DFT results

Ce2YO3 (space group P-3m1), Lu_Y, substitution level 1/4 by GGA-PBEsol (remark: doubtful) → electronic density of states near the Fermi level (within about 0.4 eV) 1.288 states/eV per atom
rutile TiO2(110), d_slab = 12.9 Å by SevenNet-l3i5 (machine-learned potential) → surface energy γ 0.35 J/m2 [measured: TiO2 (rutile, P42/mnm): mean surface energy 2.2 J/m² (calorimetry)]
CoNi2Al3(10-10) (space group P-3m1), d_slab = 14.0 Å by r²SCAN+rVV10 → WF 4.51 eV
LiH (space group Fm-3m) by HSE06 → calculated electronic band gap 4.00 eV
Hg2Zn3SeTe4 (space group Imm2) by Stillinger-Weber (force field) → Hill-averaged shear modulus GH 18.22 GPa, polycrystalline Young's modulus (Hill) 48.72 GPa
Ta2O5(010) (space group Cmmm), d_slab = 13.1 Å by optB88-vdW → calculated electronic band gap 0.85 eV [measured: bulk Ta2O5 (Amm2): band gap 4.0 eV (powder, diffuse reflectance)]
WMo3S7Se (space group P3m1), Cl substituting for S (site 2 of 7), 1 in 28 by GFN1-xTB (tight binding) (remark: doubtful: it relaxed to a cell whose proportions differ from the given one's by over 8%) → calculated largest gap near EF 0.986 eV, calculated energy gap between occupied and unoccupied states 0.000 eV
Li2MnF6 (space group P42/mnm), neutral F vacancy (site 1 of 2), 36-atom cell, from the pure elements by GGA-PBEsol → ΔEf 3.07 eV
MgAl2H8 (space group P-3m1), sheet, 3 layers by PBEsol+D3(BJ) → E_vac − E_CBM 3.23 eV
CuSe2(100) (space group Pnnm), d_slab = 12.4 Å by LDA → WF 5.08 eV
BeBrCl (space group Ima2) by PET-OMAD-S+D3(BJ) (machine-learned potential) → E_form -1.36 eV/atom
ordered CdSe0.75S0.25 (space group Pm-3m) by revPBE (remark: doubtful: it includes the strain energy of another functional's geometry) → E_form -0.44 eV/atom